Relaxed structures from a DFT study of K on Zr's site in PbZrO3 (Pbam)

They can include metastable forms and reference structures, such as a clean host or a free molecule. Learned potentials proposed many of the starting structures, and made any amorphous part.

A periodic cell (KO48Pb16Zr15, charge +1), relaxed in r2SCAN with forces of up to 0.10 eV/Å left:
80
Lattice="-5.9157 0 8.2202 5.9157 0 8.2202 0 11.8259 0" pbc="T T T"
O -0.397 9.294 1.83
K 0.884 4.139 1.951
O 0.202 6.501 2.103
Zr 1.463 10.384 2.07
O 0.125 0.224 2.469
Pb 1.612 7.258 3.804
Pb -1.797 4.545 4.023
O -1.342 1.889 4.118
O -1.607 7.815 4.101
O 1.232 10.066 4.132
Pb -1.179 10.228 4.148
Pb 1.257 1.386 4.254
O 1.693 3.905 4.309
O -2.822 5.792 5.736
O -0.032 0.039 5.871
O 3.031 5.833 5.907
O 0.018 5.958 6.08
O 2.898 0.046 6.182
O -3.086 0.099 6.23
Zr -1.493 1.477 6.16
Zr 4.312 1.494 6.152
Zr 1.362 4.451 6.193
Zr -1.455 7.392 6.166
Zr 1.5 10.316 6.189
O -3.083 8.79 6.327
O -0.194 9.025 6.357
O 0.041 2.875 6.533
O 2.847 8.833 6.465
O 3.068 3.016 6.608
O -3.033 2.842 6.704
Pb -4.601 1.316 7.56
O -4.101 5.002 8.018
Pb -1.892 4.523 8.135
Pb 1.71 7.394 8.142
Pb 4.649 10.356 8.091
Pb 4.093 4.385 8.152
O 4.103 7.123 8.213
O -1.758 7.154 8.232
Pb -1.336 10.266 8.176
O 1.096 10.656 8.23
O -1.189 1.03 8.254
Pb 1.152 1.491 8.257
O 5.06 1.487 8.343
O 1.807 4.795 8.284
O -4.67 10.935 8.258
Pb -4.402 7.269 8.374
O -3.719 1.946 9.671
O -2.764 3.029 9.834
O 3.269 3.102 10.054
O 2.574 8.678 10.088
O 0.151 2.832 10.178
Zr 4.421 7.494 10.229
O -3.345 8.625 10.185
O -0.367 9.177 10.177
Zr -1.598 1.295 10.252
Zr 4.325 1.341 10.326
Zr 1.412 4.454 10.284
Zr -1.45 7.358 10.278
Zr 1.434 10.357 10.253
O 2.951 11.793 10.323
O 0.147 6.053 10.436
O 0.05 0.094 10.632
O -2.713 11.427 10.555
O -2.823 5.915 10.72
O 3.031 5.915 10.662
Pb 1.078 1.59 12.223
Pb 1.734 7.416 12.197
Pb -1.299 10.256 12.194
O -1.495 1.713 12.346
O 1.791 4.061 12.305
Pb -2.002 4.454 12.273
O -1.524 7.829 12.347
O 1.328 10.07 12.344
O 0.036 6.005 14.155
O 0.048 0.123 14.275
Zr 1.373 4.538 14.328
Zr -1.478 7.387 14.339
Zr 1.501 10.242 14.346
O 0.174 2.842 14.478
O -0.15 9.025 14.762

A periodic cell (KO48Pb16Zr15, charge +3), relaxed in r2SCAN with forces of up to 0.17 eV/Å left:
80
Lattice="-5.9157 0 8.2202 5.9157 0 8.2202 0 11.8259 0" pbc="T T T"
K 1.147 4.527 1.783
O 0.334 2.279 1.929
O -0.078 8.874 1.851
Zr 1.465 10.285 2.127
O -0.199 11.68 2.584
O -0.674 5.718 2.803
Pb 1.107 1.433 3.746
Pb -1.976 4.405 3.784
O -1.38 2.281 4.123
O -1.727 7.915 4.135
O 1.395 9.956 4.142
Pb 1.725 7.385 4.213
Pb -1.326 10.322 4.243
O 1.762 3.446 4.285
O 0.29 0.37 5.493
O -2.546 5.625 5.498
O 3.23 5.569 5.498
O 0.303 6.084 5.98
O -2.741 11.698 6.006
O 3.126 11.767 5.976
Zr -1.33 7.346 6.106
Zr 1.621 10.38 6.128
Zr -1.519 1.566 6.184
Zr 1.439 4.346 6.198
Zr -4.342 10.403 6.182
O -0.24 9.131 6.302
O -3.215 8.614 6.366
O 2.745 8.672 6.351
O -2.931 2.922 6.493
O 0.044 2.969 6.596
O 3.026 2.944 6.731
O -3.843 5.17 7.835
Pb -4.614 1.475 8.148
Pb 1.327 1.494 8.124
Pb 4.194 4.405 8.146
Pb -1.705 4.492 8.131
O -1.262 1.077 8.226
O 4.657 1.114 8.229
O 1.745 4.835 8.211
O 4.158 7.055 8.198
O -1.665 7.163 8.19
Pb -4.17 7.454 8.168
Pb -1.231 10.154 8.213
Pb 4.716 10.25 8.217
O 1.149 10.713 8.178
Pb 1.743 7.485 8.26
O -4.688 10.718 8.266
O -2.458 3.241 10.025
O -0.041 8.88 10.031
O 2.854 8.89 10.002
O 0.365 2.637 10.063
O 3.289 3.263 10.088
O -2.994 8.88 10.1
Zr 4.352 1.425 10.185
Zr -1.466 1.456 10.206
Zr 1.301 4.487 10.21
Zr -1.463 7.424 10.332
Zr 4.36 7.433 10.328
Zr 1.474 10.369 10.282
O 2.787 0.14 10.495
O 2.617 6.096 10.565
O -0.379 5.547 10.665
O -0.142 11.779 10.749
O -3.251 0.345 10.752
O -3.003 6.065 10.84
Pb -2.125 4.362 11.878
Pb 1.29 1.451 12.173
O 1.746 4.019 12.251
O -1.323 2.306 12.371
Pb 1.704 7.507 12.43
O -1.502 7.851 12.363
O 1.385 10.037 12.355
Pb -1.221 10.333 12.498
O 0.105 0.119 14.063
O 0.236 6.101 14.185
Zr 1.451 4.429 14.326
Zr -1.343 7.349 14.347
Zr -1.478 1.549 14.383
O -0.204 9.061 14.613
O 0.087 3.002 14.825

A periodic cell (KO48Pb16Zr15, charge +3), relaxed in r2SCAN with forces of up to 0.18 eV/Å left:
80
Lattice="-5.9157 0 8.2202 5.9157 0 8.2202 0 11.8259 0" pbc="T T T"
K 1.062 4.322 1.822
O -0.272 9.07 1.949
O 0.215 0.443 2.506
O -0.523 5.847 2.877
Pb -1.965 4.534 3.761
Pb 1.083 1.654 4.112
O -1.153 2.345 4.059
Pb 1.708 7.279 4.053
O -1.86 7.973 4.137
O 1.369 10.113 4.123
Pb -1.206 10.239 4.167
O 1.624 3.691 4.318
O -2.575 5.589 5.559
O 0.286 0.399 5.66
O 2.967 5.847 5.79
O -2.774 11.691 6.031
O 0.13 6.076 6.115
Zr -1.427 7.417 6.112
Zr -4.365 10.322 6.139
Zr -1.558 1.549 6.213
Zr 4.351 1.484 6.168
O -0.294 9.148 6.203
Zr 1.571 10.348 6.159
O 3.073 11.732 6.224
Zr 1.357 4.46 6.251
O -2.982 2.891 6.444
O -3.29 8.56 6.392
O 2.764 8.753 6.469
O -0.006 2.992 6.634
O 3.011 2.979 6.576
O -4.004 5.095 7.846
Pb -4.648 1.326 7.876
Pb -1.82 4.552 8.033
Pb 4.141 4.365 8.076
Pb 4.681 10.25 8.075
O -1.226 1.031 8.195
Pb 1.187 1.5 8.167
O -1.796 7.107 8.166
O 4.162 7.071 8.243
Pb -4.316 7.415 8.168
Pb 1.72 7.414 8.185
O 1.062 10.663 8.19
O 4.776 1.406 8.345
O 1.808 4.761 8.267
Pb -1.369 10.285 8.277
O -4.706 10.67 8.252
O 2.675 8.713 10.035
O 0.205 2.739 10.115
O -2.619 3.128 10.143
O 3.401 3.262 10.15
O -3.253 8.655 10.062
Zr 1.269 4.479 10.233
O -0.279 9.059 10.186
Zr 1.453 10.349 10.226
Zr -1.529 1.302 10.283
Zr 4.293 1.388 10.269
O -3.597 2.066 10.323
Zr -1.546 7.36 10.259
Zr 4.359 7.457 10.305
Zr -4.373 10.305 10.298
O 2.932 0.018 10.415
O -0.141 5.861 10.399
O -2.636 11.372 10.362
O 0.071 0.026 10.64
O 2.75 5.995 10.663
O -2.972 5.976 10.81
O 1.747 4.003 12.23
Pb -1.918 4.46 12.204
Pb -1.28 10.256 12.219
Pb 1.107 1.459 12.276
Pb 1.633 7.53 12.276
O -1.661 7.835 12.346
O 1.392 10.054 12.334
O -1.429 1.641 12.354
O 0.073 6.027 14.1
O 0.159 0.141 14.292
Zr 1.369 4.445 14.256
Zr -1.448 7.362 14.337
O 0.054 2.947 14.536
O -0.212 9.031 14.619

A periodic cell (KO48Pb16Zr15, charge +3), relaxed in r2SCAN with forces of up to 0.12 eV/Å left:
80
Lattice="-5.9157 0 8.2202 5.9157 0 8.2202 0 11.8259 0" pbc="T T T"
O -0.202 9.124 1.937
K 1.152 4.049 2.246
Zr -1.503 7.418 2.155
O 0.201 0.533 2.511
O -0.133 6.131 2.685
Pb 1.505 7.175 4.004
O -1.695 1.911 4.116
Pb -1.719 4.564 4.083
O 1.218 10.282 4.148
Pb 1.5 1.002 4.223
O -1.786 7.898 4.162
Pb -1.229 10.205 4.265
O 1.729 3.116 4.543
O 2.852 5.884 5.668
O 2.821 0.172 5.829
O 0.11 0.301 5.779
O -2.988 5.885 5.814
O 0.021 5.893 5.872
Zr -1.578 1.566 6.145
O -3.111 0.115 6.184
Zr 1.409 4.366 6.207
Zr -1.478 7.32 6.213
Zr 1.533 10.241 6.221
Zr -4.414 10.331 6.194
O -0.216 9.074 6.273
O -3.168 8.718 6.435
O 2.919 8.826 6.52
O 3.423 3.265 6.624
O -0.086 3.044 6.699
O -2.907 3.072 6.667
Pb -4.483 1.409 8.066
Pb 1.148 1.413 8.12
O -5.512 4.076 8.084
O -4.433 5.057 8.15
Pb 4.658 10.23 8.131
O -1.214 1.013 8.233
Pb -1.707 4.357 8.247
Pb 4.071 4.533 8.201
O 1.793 4.722 8.239
O 4.259 6.665 8.245
O -1.729 7.162 8.233
Pb -4.278 7.558 8.239
O 1.182 10.712 8.168
O 4.837 1.307 8.292
O -4.65 10.729 8.302
Pb 1.605 7.47 8.353
Pb -1.228 10.27 8.353
O 2.874 8.824 9.767
O 0.063 8.767 9.897
O -2.466 3.102 10.015
O 3.622 3.38 9.971
O 0.408 2.645 10.114
O -2.979 8.956 10.147
O 2.899 0.029 10.29
Zr -1.427 1.44 10.301
Zr 4.3 1.393 10.308
Zr 1.412 4.458 10.315
Zr -1.462 7.354 10.328
Zr -4.398 10.344 10.296
Zr 1.514 10.294 10.296
O -0.103 5.742 10.426
O -0.183 11.505 10.492
O 2.818 6.029 10.665
O -3.084 0.17 10.806
O -2.948 6.057 10.845
Pb -1.815 4.383 12.1
Pb 1.301 1.518 12.328
O 1.712 3.961 12.294
Pb -1.288 10.416 12.325
O -1.253 1.663 12.355
O -1.302 7.855 12.353
O 1.387 10.001 12.353
Pb 1.621 7.381 12.485
O -0.075 5.803 14.04
O -0.226 11.54 14.247
O 0.414 2.465 14.305
Zr 1.359 4.369 14.325
Zr -1.471 7.293 14.264
Zr -1.404 1.458 14.426
O -0.074 8.755 14.902

A periodic cell (KO48Pb16Zr15, charge -2, atomic moments summing to 0.9 μB), relaxed in r2SCAN:
80
Lattice="-5.9157 0 8.2202 5.9157 0 8.2202 0 11.8259 0" pbc="T T T"
O -0.279 9.07 1.72
O 0.243 2.32 1.901
K 1.117 4.519 1.973
Zr -1.5 7.473 2.104
Zr 1.443 10.313 2.055
O -0.073 11.643 2.56
O 0.085 6.512 2.833
Pb 1.216 1.556 3.887
Pb 1.822 7.354 3.94
O -1.405 1.748 4.128
Pb -1.762 4.506 4.144
O -1.848 7.948 4.148
O 1.341 9.787 4.132
Pb -1.315 10.458 4.163
O 1.766 3.906 4.315
O -2.909 5.893 5.614
O 2.842 6.053 5.819
O -0.023 11.77 5.848
O -0.06 5.896 5.996
O -2.933 11.767 6.045
O 2.96 11.796 6.029
Zr -1.456 7.385 6.138
Zr 1.512 10.355 6.142
Zr -1.518 1.466 6.158
Zr 4.364 1.454 6.172
Zr 1.391 4.438 6.183
Zr -4.414 10.359 6.199
O -2.794 3.051 6.403
O -3.249 8.661 6.431
O -0.181 8.959 6.426
O 0.134 2.836 6.515
O 2.839 8.816 6.516
O 3.129 3.053 6.594
O -3.977 4.987 7.96
Pb 1.759 7.41 8.118
O 4.722 1.038 8.209
O -1.189 1.051 8.237
Pb -4.697 1.479 8.211
Pb 1.224 1.534 8.218
Pb 4.14 4.317 8.238
Pb -1.822 4.356 8.244
O 1.856 4.809 8.242
O 4.184 7.034 8.248
O -1.792 7.129 8.213
Pb -4.216 7.366 8.247
Pb -1.234 10.289 8.155
Pb 4.587 10.28 8.168
O 1.15 10.648 8.222
O -4.728 10.719 8.239
O 0.25 2.786 10.05
O 3.133 2.999 9.953
O 2.653 8.672 10.027
O -2.585 3.086 10.072
O -3.216 8.677 10.141
O -0.286 9.109 10.08
Zr -1.532 1.391 10.263
Zr 4.365 1.396 10.283
Zr 1.45 4.432 10.281
Zr -1.378 7.378 10.256
Zr 1.481 10.338 10.269
O -3.048 0.012 10.432
O 0.076 5.95 10.358
O 2.988 11.679 10.461
O 3.1 5.807 10.644
O 0.047 0.023 10.675
O -2.859 6.045 10.778
Pb -1.95 4.316 12.079
Pb 1.139 1.459 12.332
O -1.353 1.772 12.343
O 1.693 4.038 12.289
O -1.502 7.834 12.349
Pb -1.186 10.279 12.349
Pb 1.735 7.436 12.383
O 1.303 9.967 12.353
O 0.029 0.023 14.042
O 0.039 5.979 14.23
Zr 1.397 4.439 14.334
Zr -1.432 7.37 14.379
O 0.133 2.852 14.645
O -0.224 9.042 14.629

A periodic cell (KO48Pb16Zr15, atomic moments summing to 0.9 μB), relaxed in r2SCAN with forces of up to 0.18 eV/Å left:
80
Lattice="-5.9157 0 8.2202 5.9157 0 8.2202 0 11.8259 0" pbc="T T T"
O 0.001 8.806 1.708
K 1.067 4.449 1.824
O 0.347 2.092 1.943
Zr 1.494 10.269 2.099
O -0.495 11.383 2.671
O -0.37 6.114 2.994
Pb -1.827 4.519 3.852
Pb 1.319 1.628 3.953
O -1.399 1.976 4.097
Pb 1.538 7.163 4.054
O -1.675 8.383 4.118
O 1.699 3.991 4.247
O 1.295 9.955 4.151
Pb -1.03 10.387 4.486
O -2.743 5.896 5.432
O 0.047 0.011 5.74
O -2.646 11.465 5.686
O 3.017 5.878 5.904
O 0.103 6.052 6.015
Zr -1.499 1.532 6.121
O 3.093 11.726 6.076
Zr 1.396 4.428 6.169
Zr -1.459 7.39 6.16
Zr -4.412 10.331 6.159
Zr 1.638 10.363 6.19
O -0.292 9.139 6.317
O -2.903 2.946 6.408
O 0.082 2.854 6.441
O -3.323 8.556 6.355
O 2.806 8.729 6.454
O 3.042 2.966 6.566
O -3.89 5.054 7.859
Pb 4.128 4.361 8.071
O -1.248 1.073 8.175
O 4.707 1.057 8.229
Pb -4.645 1.413 8.206
Pb 1.249 1.483 8.194
Pb -1.776 4.375 8.211
O 1.802 4.776 8.231
O -1.738 7.173 8.155
Pb -4.225 7.357 8.234
Pb 1.763 7.387 8.193
Pb 4.667 10.271 8.193
O -4.709 10.741 8.236
O 1.163 10.713 8.187
O 4.243 7.068 8.258
Pb -1.245 10.278 8.282
O 2.821 8.865 9.917
O -0.097 8.957 9.937
O -2.554 3.148 10.006
O 3.298 3.187 10.038
O 0.314 2.683 10.086
O -2.987 8.926 10.074
Zr -1.584 1.392 10.231
Zr 1.384 4.461 10.228
Zr 4.345 1.395 10.271
O -0.094 5.827 10.325
Zr -1.439 7.404 10.292
Zr 4.38 7.531 10.291
Zr 1.475 10.348 10.267
O -3.218 0.151 10.385
O 2.668 0.183 10.414
O 2.864 6.001 10.626
O -0.141 11.723 10.612
O -2.996 6.135 10.689
Pb -1.975 4.386 11.99
Pb 1.194 1.448 12.101
O 1.701 4.047 12.244
O -1.439 1.755 12.31
O -1.346 7.791 12.337
O 1.247 9.975 12.322
Pb 1.56 7.404 12.446
Pb -1.2 10.296 12.406
O 0.126 0.07 14.067
O 0.201 6.089 14.181
Zr 1.426 4.397 14.286
Zr -1.483 1.488 14.361
Zr -1.436 7.334 14.353
O -0.228 9.088 14.601
O 0.044 2.979 14.682

A periodic cell (KO48Pb16Zr15, charge +2, atomic moments summing to 0.9 μB), relaxed in r2SCAN with forces of up to 0.17 eV/Å left:
80
Lattice="-5.9157 0 8.2202 5.9157 0 8.2202 0 11.8259 0" pbc="T T T"
O -0.201 9.089 1.612
O 0.346 2.156 1.955
K 1.077 4.503 2.038
Zr 1.443 10.248 2.031
Zr -1.449 7.495 2.089
O -0.12 11.551 2.779
O 0.197 6.675 2.978
Pb 1.069 1.415 3.831
Pb 1.985 7.401 3.878
O -1.286 1.86 4.107
Pb -1.764 4.508 4.138
O -1.84 8.111 4.116
O 1.442 9.495 4.153
Pb -1.346 10.379 4.332
O 1.7 3.392 4.353
O 0.329 0.215 5.526
O 2.726 6.092 5.532
O -2.872 5.966 5.604
O -2.65 11.59 5.922
O -0.022 5.918 5.997
O 3.075 11.742 5.978
Zr -1.421 7.381 6.146
Zr 4.399 1.487 6.176
Zr -1.479 1.557 6.155
Zr 1.398 4.399 6.193
Zr 1.586 10.341 6.157
Zr -4.374 10.36 6.207
O -2.8 3.03 6.335
O -0.344 9.234 6.272
O -3.281 8.621 6.398
O 0.082 2.906 6.63
O 3.178 3.111 6.579
O 2.845 8.805 6.561
O -3.994 4.974 7.952
Pb -4.648 1.501 8.145
Pb 4.531 10.288 8.132
O -1.243 1.012 8.216
O 4.745 1.098 8.238
Pb 4.196 4.323 8.235
Pb -1.807 4.399 8.248
O 1.873 4.818 8.19
O 4.201 6.995 8.209
O -1.719 7.197 8.19
Pb -4.209 7.349 8.221
Pb 1.786 7.41 8.231
Pb -1.26 10.268 8.242
O 1.153 10.658 8.164
Pb 1.21 1.523 8.275
O -4.533 10.785 8.271
O 2.805 8.769 9.935
O 3.154 3.017 9.966
O 0.257 2.771 10.084
O -2.549 3.124 10.055
O -3.143 8.726 10.117
O -0.14 9.006 10.074
Zr -1.323 7.377 10.234
Zr -1.565 1.413 10.276
Zr 4.307 1.397 10.262
Zr 1.476 4.441 10.266
Zr 1.496 10.341 10.279
O 0.043 5.889 10.367
O 2.983 11.721 10.482
O 3.129 5.877 10.605
O -0.008 11.811 10.589
O -3.3 0.235 10.796
O -2.875 6.056 10.762
Pb -1.909 4.266 12.058
Pb 1.148 1.503 12.259
O -1.278 1.772 12.339
O 1.725 4.078 12.269
O -1.644 7.891 12.336
O 1.373 10.02 12.35
Pb 1.726 7.482 12.434
Pb -1.171 10.364 12.42
O 0.128 0.068 14.114
O 0.019 5.996 14.169
Zr 1.388 4.46 14.316
Zr -1.424 7.394 14.378
O 0.137 2.891 14.63
O -0.214 9.055 14.592

A periodic cell (KO96Pb32Zr31, charge +2, atomic moments summing to 0.9 μB), relaxed in r2SCAN:
160
Lattice="0 11.8259 -8.2202 0 -11.8259 -8.2202 -11.8314 0 -8.2202" pbc="T T T"
O -11.551 2.267 -22.751
O -9.204 0.27 -22.14
Pb -10.831 1.42 -20.887
O -10.362 -2.094 -20.562
O -10.175 3.379 -20.317
O -11.517 0.233 -19.124
O -11.73 -5.769 -18.793
O -5.871 0.018 -18.816
O -8.74 -0.113 -18.656
Zr -10.273 -1.499 -18.501
Zr -7.456 1.489 -18.488
Zr -10.422 4.394 -18.477
O -11.694 -8.947 -18.253
O -9.08 -3.133 -18.27
O -6.136 -2.772 -18.348
O -5.738 2.832 -18.198
O -8.672 3.094 -18.092
O -11.771 2.933 -18.007
O -9.905 -6.86 -16.693
Pb -10.592 -10.337 -16.468
O -7.668 -4.727 -16.462
Pb -10.087 -4.483 -16.451
Pb -7.132 -1.464 -16.485
O -10.605 -1.171 -16.464
O -1.174 1.059 -16.463
Pb -10.582 1.555 -16.468
O -10.022 4.815 -16.474
O -7.715 6.946 -16.48
Pb -7.727 -7.457 -16.422
O -4.736 -1.185 -16.436
O -7.097 1.09 -16.424
Pb -4.701 1.563 -16.447
Pb -7.553 4.346 -16.407
Pb -10.081 7.413 -16.444
O -8.916 8.887 -14.772
O -11.662 2.846 -14.741
O -5.729 2.851 -14.651
O -2.79 3.036 -14.71
O -8.458 -8.669 -14.577
O -9.12 -3.14 -14.554
O -3.151 -3.117 -14.625
O -6.136 -2.761 -14.573
O -8.662 3.119 -14.611
Zr -10.349 -1.467 -14.451
Zr -7.468 -10.388 -14.365
K -10.765 -7.277 -14.39
Zr -7.248 -4.455 -14.443
Zr -4.411 -1.486 -14.374
Zr -1.624 1.417 -14.441
Zr -7.444 1.451 -14.387
Zr -10.414 4.444 -14.418
Zr -4.47 4.467 -14.37
Zr -7.305 7.402 -14.426
Zr -10.341 10.278 -14.387
O -5.906 5.914 -14.276
O -5.915 -5.958 -14.227
O -2.91 -0.122 -14.174
O -8.85 -0.043 -14.157
O -2.817 5.871 -14.059
O -2.951 -5.948 -14.008
O -5.883 0.029 -14.009
O -8.976 6.068 -14.039
O -8.783 -5.762 -13.896
O -11.708 0.056 -13.889
O -0.093 -0.203 -13.803
O -11.58 -5.083 -13.532
Pb -7.827 -7.507 -12.61
Pb -9.83 -4.349 -12.6
Pb -4.755 -10.295 -12.382
Pb -7.151 -1.419 -12.392
O -10.178 4.102 -12.402
O -7.539 7.82 -12.384
O -7.195 -10.033 -12.303
O -4.256 -7.769 -12.312
Pb -1.786 -7.364 -12.329
Pb -4.09 -4.4 -12.289
O -1.679 -4.072 -12.334
O -7.556 -3.934 -12.322
O -10.383 -2.22 -12.293
O -4.54 -1.868 -12.313
Pb -1.364 -1.501 -12.28
Pb -10.575 1.426 -12.29
Pb -4.769 1.497 -12.295
O -7.215 1.825 -12.34
O -1.328 1.855 -12.345
O -4.256 4.081 -12.339
Pb -7.716 4.357 -12.332
Pb -9.936 7.363 -12.306
Pb -4.165 7.481 -12.277
O -4.545 9.979 -12.33
Pb -1.83 4.484 -12.23
Pb -7.11 10.394 -12.176
O -9.185 -5.699 -10.928
O -8.869 5.997 -10.832
O -11.756 -0.008 -10.721
O -2.898 -5.939 -10.569
O -5.899 -0.007 -10.624
O -2.98 5.893 -10.625
O -8.878 -0.026 -10.532
O -5.947 5.903 -10.454
O -5.971 -5.923 -10.417
O -2.831 -0.066 -10.45
O -0.116 5.809 -10.424
Zr -4.531 -7.358 -10.296
Zr -7.352 -4.421 -10.289
Zr -10.311 -1.513 -10.253
Zr -4.377 -1.449 -10.276
Zr -7.465 1.45 -10.276
Zr -1.501 1.512 -10.29
Zr -10.428 4.45 -10.341
Zr -4.53 4.45 -10.265
Zr -7.312 7.398 -10.302
Zr -1.419 7.373 -10.283
Zr -4.358 10.397 -10.268
Zr -1.39 -4.404 -10.245
O -8.665 3.126 -10.183
O -0.257 -2.663 -10.128
O -5.713 2.774 -10.096
O -2.771 3.055 -10.068
O -2.796 -8.779 -9.99
O -3.15 -3.113 -10.029
O -6.053 -2.89 -9.955
O -3.176 8.723 -9.958
O -8.951 -2.994 -9.862
O -0.145 8.962 -9.94
Pb -1.842 -7.428 -8.296
Pb -7.152 -1.592 -8.266
Pb -1.69 4.404 -8.259
O -4.134 -7.052 -8.228
O -1.576 -4.696 -8.175
Pb -4.193 -4.352 -8.205
Pb -1.393 -1.508 -8.218
O -4.651 -1.096 -8.232
O -10.631 -1.043 -8.191
O -1.125 0.984 -8.244
O -7.176 1.186 -8.209
Pb -4.716 1.54 -8.221
O -4.184 4.694 -8.226
O -1.792 7.056 -8.219
Pb -4.143 7.455 -8.219
Pb -1.267 10.254 -8.236
O -6.006 -2.898 -6.573
O -3.164 -3.081 -6.41
O -2.756 3.042 -6.425
O -0.128 8.954 -6.445
O -0.354 -2.549 -6.334
O -5.648 2.721 -6.293
Zr -4.416 -1.444 -6.171
Zr -1.489 1.483 -6.175
Zr -4.465 4.422 -6.178
Zr -1.429 7.352 -6.16
Zr -1.45 -4.318 -6.084
O -2.857 -0.078 -6.003
O -0.037 5.877 -6.007
O -5.965 -0.063 -5.833
Pb -1.324 -1.374 -4.192
O -1.345 1.837 -4.127
O -1.867 -3.916 -4.032
O -2.87 -0.057 -2.22
Zr -1.512 1.473 -2.084

A periodic cell (KO48Pb16Zr15, charge +3), relaxed in HSE06 with forces of up to 0.13 eV/Å left:
80
Lattice="-5.9157 0 8.2202 5.9157 0 8.2202 0 11.8259 0" pbc="T T T"
O -0.128 9.009 1.505
O 0.337 2.031 1.981
K 1.031 4.473 1.998
Zr 1.42 10.229 2.023
Zr -1.441 7.544 2.09
O -0.321 11.353 2.855
O 0.148 6.685 3.037
Pb 1.031 1.424 3.843
Pb 1.96 7.379 3.881
O -1.264 1.832 4.106
Pb -1.8 4.531 4.072
O -1.776 8.364 4.105
O 1.386 9.454 4.171
O 1.662 3.381 4.352
Pb -1.113 10.342 4.495
O 0.359 0.146 5.451
O -2.834 6.023 5.53
O 2.691 6.099 5.518
O -2.496 11.437 5.737
O -0.037 5.918 6.041
O 3.091 11.74 6.05
Zr -1.493 1.582 6.141
Zr 4.402 1.485 6.179
Zr 1.367 4.388 6.193
Zr -1.428 7.369 6.171
O -0.357 9.284 6.245
Zr -4.37 10.341 6.172
Zr 1.67 10.337 6.197
O -2.835 2.991 6.3
O -3.295 8.611 6.383
O 0.058 2.871 6.587
O 3.151 3.089 6.557
O 2.875 8.799 6.562
O -3.982 4.981 7.9
Pb -4.711 1.468 8.121
Pb 4.584 10.261 8.115
O -1.316 1.022 8.198
Pb 4.154 4.267 8.201
Pb -1.845 4.362 8.249
O 1.847 4.777 8.191
O 4.209 7.02 8.202
O -1.7 7.231 8.181
Pb -4.212 7.348 8.197
O 1.131 10.621 8.154
O 4.728 1.167 8.253
Pb 1.156 1.511 8.322
Pb 1.846 7.394 8.25
Pb -1.246 10.275 8.282
O -4.497 10.79 8.262
O 2.837 8.835 9.909
O 3.175 3.054 10.007
O 0.244 2.775 10.098
O -2.561 3.11 10.059
O -3.138 8.783 10.141
O -0.168 9.011 10.123
Zr -1.341 7.372 10.237
Zr -1.637 1.386 10.291
Zr 4.261 1.39 10.28
Zr 1.441 4.45 10.263
Zr 1.496 10.337 10.268
O 2.815 0.025 10.399
O 0.021 5.892 10.367
O -0.086 11.794 10.519
O 3.097 5.969 10.618
O -2.916 6.093 10.745
O -3.397 0.238 10.84
Pb -1.972 4.251 12.045
Pb 1.088 1.493 12.206
O -1.312 1.736 12.331
O 1.723 4.122 12.254
O -1.657 7.878 12.337
O 1.307 10.074 12.336
Pb -1.142 10.284 12.349
Pb 1.715 7.469 12.439
O 0.062 6.04 14.144
O 0.184 0.11 14.191
Zr 1.368 4.449 14.292
Zr -1.415 7.388 14.364
O 0.099 2.936 14.596
O -0.195 9.052 14.579

A periodic cell (KO48Pb16Zr15, charge +2, net moment 1 μB), relaxed in HSE06 with forces of up to 0.11 eV/Å left:
80
Lattice="-5.9157 0 8.2202 5.9157 0 8.2202 0 11.8259 0" pbc="T T T"
O -0.148 8.982 1.469
O 0.361 2.033 1.979
K 0.998 4.502 1.965
Zr 1.419 10.257 2.022
Zr -1.451 7.553 2.096
O -0.312 11.335 2.829
O 0.135 6.693 3.054
Pb 1.136 1.548 3.932
Pb 1.961 7.403 3.856
O -1.308 1.828 4.108
Pb -1.798 4.529 4.084
O -1.795 8.381 4.107
O 1.385 9.494 4.175
O 1.677 3.707 4.314
Pb -1.116 10.358 4.511
O -2.861 6.021 5.521
O 0.176 0.027 5.579
O 2.669 6.178 5.566
O -2.577 11.447 5.735
O 3.016 11.783 6.041
Zr -1.498 1.56 6.121
O -0.079 5.923 6.08
Zr 4.391 1.487 6.164
Zr 1.346 4.45 6.192
Zr -1.465 7.382 6.18
Zr -4.404 10.347 6.156
Zr 1.636 10.347 6.207
O -2.826 3.011 6.314
O -0.361 9.216 6.276
O -3.321 8.615 6.392
O 0.093 2.85 6.513
O 3.132 3.087 6.534
O 2.874 8.825 6.575
O -3.995 4.974 7.896
Pb -4.716 1.455 8.141
Pb 4.604 10.268 8.111
O -1.267 1.041 8.178
O 4.735 1.176 8.24
Pb 4.144 4.245 8.188
Pb -1.877 4.338 8.238
O 1.867 4.796 8.2
O 4.192 7.018 8.205
O -1.731 7.233 8.189
Pb -4.242 7.364 8.201
Pb 1.842 7.404 8.231
O 1.122 10.617 8.175
O -4.592 10.772 8.232
Pb 1.173 1.534 8.286
Pb -1.246 10.291 8.275
O 2.81 8.814 9.924
O 3.197 3.049 10.004
O 0.269 2.796 10.075
O -2.584 3.092 10.054
O -3.2 8.732 10.146
O -0.214 9.043 10.12
Zr -1.628 1.364 10.247
Zr -1.345 7.366 10.229
Zr 4.305 1.383 10.303
Zr 1.457 4.456 10.259
Zr 1.502 10.347 10.266
O 2.836 0.014 10.407
O 0.051 5.924 10.356
O -3.215 0.079 10.563
O 3.109 5.958 10.633
O -0.047 11.817 10.55
O -2.907 6.08 10.741
Pb -1.997 4.264 12.029
Pb 1.073 1.503 12.19
O -1.358 1.722 12.313
O 1.727 4.119 12.253
O -1.663 7.875 12.328
O 1.279 10.045 12.325
Pb -1.162 10.298 12.3
Pb 1.698 7.454 12.426
O 0.13 0.089 14.137
O 0.043 6.035 14.139
Zr 1.357 4.45 14.287
Zr -1.432 7.391 14.37
O 0.091 2.933 14.57
O -0.21 9.038 14.575
